trigonal Mo2SeS3 [P3m1] | vdW-DF3-opt2 | net magnetic moment: 0.0 μB per atom
cubic Ni7Si [Fm-3m] | DFT (PBEsol) | density: 8.78 g/cm³ | energy above competing phases: 20 meV/atom | states at Fermi level: 1.34 per eV per atom
La2NpO6 [Fddd], no spin | DFT (r2SCAN) | density: 7.83 g/cm³ | cohesive energy: 6.69 eV/atom
monoclinic Ba3Sr9Bi4I4Br8 [C2/m] | hybrid DFT (HSE06) | calculated band gap: 1.8 eV
hexagonal Nb3Mo2Ge3C(11-20) surface [P63/mcm] | DFT (r2SCAN) | surface energy: 2.0 J/m²
Y4C7 [P21/c] | hybrid DFT (HSE06) | calculated least direct gap: 1.24 eV | calculated band gap with spin-orbit coupling: 1.19 eV | density: 4.62 g/cm³ | energy above competing phases: -34 meV/atom
rutile-type ZrO2 [P42/mnm] | DFT (r2SCAN) | hole self-trapping energy: 0.31 eV | depth of the self-trapped hole's level: 1.55 eV
hexagonal Ba6CuSb2 [P-62m] | DFT (r2SCAN) | bulk modulus: 20 GPa
orthorhombic Sc2HfO5 [Cmcm] | r²SCAN, of the electrons alone, at long wavelengths | birefringence: 0.040 | refractive index: 1.970
wolframite-type MgWO4 [P2/c] | DFT (r2SCAN) | volume: 11 Å³ per atom [experiment: volume 10.98 Å³/atom (diffraction)]
trigonal Zr6Sn16RuTaO48 [P-31m] | DFT (r2SCAN) | volume: 12 Å³ per atom
orthorhombic LiAlSi2N4 [Pmn21] | DFT (r2SCAN) | formation energy: -1.4 eV per atom
tetragonal Li17Mg18Ni4(0 0 1) surface [I4/mmm], NM calculation | DFT (PBEsol) | work function: 3.0 eV
Na11CuC12O12N12 [C2], (201) surface | DFT (r2SCAN) | surface energy: 0.4 J/m²
MgWN2 [R3m] | hybrid DFT (HSE06) | volume: 10 Å³ per atom
orthorhombic HfSn [Cmcm] | DFT (r2SCAN) | volume: 23 Å³ per atom [experiment: HfSn (P213): volume 21.88 Å³/atom (diffraction)]
tetragonal Fe7Al [I4/mmm] | DFT (r2SCAN) | density: 7.31 g/cm³ | energy above competing phases: 5 meV/atom | cohesive energy: 4.63 eV/atom | states at Fermi level: 0.45 per eV per atom
Pt2GaAl [P21], (100) surface | DFT (r2SCAN) (remark: on (100), C next to Pt, O to Al, Ga and Pt) | energy of CO2's fragments side by side in r2SCAN: -0.33 eV
tetragonal Sc2Co6B [I4/mmm] | DFT (r2SCAN) | volume: 12 Å³ per atom
rhombohedral Ni2Sb [R-3m] | DFT (r2SCAN) | net magnetic moment: 0.0 μB per atom
Cd2Be3Se4S [P21], (101) surface | r²SCAN+rVV10 | surface energy: 0.5 J/m²
orthorhombic dilithium cuprate (Li2CuO2) [Immm] | r²SCAN+U+rVV10 | volume: 10 Å³ per atom [experiment: volume 9.80 Å³/atom (diffraction)]
Ba4CeMn3(PO4)8 [C2/m] | hybrid DFT (HSE06) | calculated band gap: 3.3 eV
orthorhombic strontium tellurate (SrTeO4) [Pbcn] | hybrid DFT (HSE06) | calculated band gap: 4.3 eV